{"formula": "Fe2PtPd", "sg": "Pmmm, No. 47", "xc": "PBE", "N(E) within ~0.4 eV of EF [states/eV per atom]": 0.736, "degree of spin polarisation around EF [%]": -46.55, "largest local magnetic moment (spin contribution) [μ_B]": 2.878}
{"formula": "Li4Ag2BiSb", "sg": "P-4m2, No. 115", "case": "1 + 1 superlattice", "xc": "r2SCAN", "volumetric mass density [g/cc]": 6.366, "mean nearest-neighbour distance [angstrom]": 2.875, "unit cell dimension a [angstrom]": 4.725, "c [angstrom]": 6.710, "average distance between Bi and its 8 nearest neighbours [angstrom]": 2.926, "average distance between Sb and its 8 nearest neighbours [angstrom]": 2.869}
{"formula": "vanadium(IV) sulfide", "sg": "I-42d, No. 122", "xc": "PBE", "enthalpy of formation [eV per atom]": -0.62}
{"formula": "Pt2NiPdGe2Si2", "sg": "Pm", "case": "2 + 2 superlattice", "xc": "PBEsol", "average distance between Ni and its 10 nearest neighbours [angstrom]": 2.589, "average distance between Pd and its 10 nearest neighbours [angstrom]": 2.665}
{"formula": "Hg2Zn2Se2TeS", "sg": "P3m1, No. 156", "case": "1 + 1 superlattice", "xc": "rev-vdW-DF2", "remark": "doubtful: it includes the strain energy of another functional's geometry", "enthalpy of formation [eV per atom]": -0.37}
{"formula": "AuCuPd", "sg": "P2/c, No. 13", "case": "2 + 2 superlattice", "xc": "PBE", "N(E) within ~0.4 eV of EF [states/eV per atom]": 0.385}
{"formula": "GaBP2", "sg": "P3m1, No. 156", "xc": "PBEsol", "remark": "doubtful: the gap is so narrow that the bands may be inverted", "harmonic mean of the directional hole effective masses [m_e]": 0.324}
{"formula": "Cd4TeSSe2", "sg": "P3m1, No. 156", "case": "3 + 3 superlattice", "xc": "r2SCAN", "enthalpy of formation [eV per atom]": -0.69}
{"formula": "MgZnCd2Se4", "sg": "Pm", "case": "1 + 1 superlattice", "xc": "MACE-MPA-0+D3(BJ) (machine-learned potential)", "volume [A^3/atom]": 26.6}
{"formula": "Ti2SeS", "sg": "Pmc2_1, No. 26", "case": "1 + 1 superlattice", "xc": "PET-OMat-S (machine-learned potential)", "volume [A^3/atom]": 16.5}
{"formula": "La3Sc", "sg": "Imm2, No. 44", "xc": "r2SCAN+SOC", "remark": "doubtful: it includes the strain energy of another functional's geometry", "enthalpy of formation [eV per atom]": 0.06}
{"formula": "Co2AgPd", "sg": "P-6m2, No. 187", "case": "2 + 2 superlattice", "xc": "PET-OMat-S (machine-learned potential)", "enthalpy of formation [eV per atom]": 0.27}
{"formula": "chalcopyrite zinc germanium diarsenide", "sg": "I-42d, No. 122", "xc": "LDA", "volume [A^3/atom]": 22.4, "expt.": "volume 22.40 Å³/atom (diffraction)"}
{"formula": "CdZn3SeSTe2", "sg": "P3m1, No. 156", "case": "2 + 2 superlattice", "xc": "PET-OMat-S+D3(BJ) (machine-learned potential)", "volume [A^3/atom]": 26.0}
{"formula": "CuNiMnIn", "sg": "P4/nmm, No. 129", "case": "1 + 1 superlattice", "xc": "revPBE", "remark": "doubtful: it includes the strain energy of another functional's geometry", "enthalpy of formation [eV per atom]": 0.01}
{"formula": "SnPbP2", "sg": "P2/m, No. 10", "case": "1 + 1 superlattice", "xc": "PBE", "average distance between Sn and its 3 nearest neighbours [angstrom]": 2.681, "average distance between Pb and its 3 nearest neighbours [angstrom]": 2.785}
{"formula": "NiPtAg2Cu4", "sg": "P4/mmm, No. 123", "case": "1 + 1 superlattice", "xc": "EAM (force field)", "volume [A^3/atom]": 13.6}
{"formula": "Cd2AsI", "case": "sheet, two layers, turned 180°, I over As", "xc": "PBE+D3(BJ)", "remark": "doubtful", "ionization potential (IP) [eV]": 4.07}
{"formula": "Ti2AlC MAX phase", "sg": "P63/mmc", "xc": "PBEsol", "volume [A^3/atom]": 13.6}
{"formula": "Hf3ZrSi2N2", "sg": "Pm, No. 6", "xc": "PBEsol", "N(E) within ~0.4 eV of EF [states/eV per atom]": 0.381}
{"formula": "NiAuMgZn", "sg": "P4/mmm, No. 123", "case": "2 + 2 superlattice", "xc": "PBE", "volume [A^3/atom]": 15.1}
{"formula": "Bi2SeTe2", "case": "nanosheet, two layers, parallel, Te over Se", "xc": "PBE+D3(BJ)", "unit cell dimension a [angstrom]": 4.275, "mean nearest-neighbour distance [angstrom]": 3.049, "height difference Δz between the highest and lowest atoms [angstrom]": 17.18, "centre-to-centre interlayer spacing [angstrom]": 9.941}
{"formula": "gallium monoselenide", "case": "nanosheet, two layers, turned 180°, Se over Se", "xc": "r2SCAN+D3(BJ)", "ionization potential (IP) [eV]": 5.87}
{"formula": "HfSnO4", "sg": "P2_1/c, No. 14", "xc": "PBEsol", "enthalpy of formation [eV per atom]": -2.61}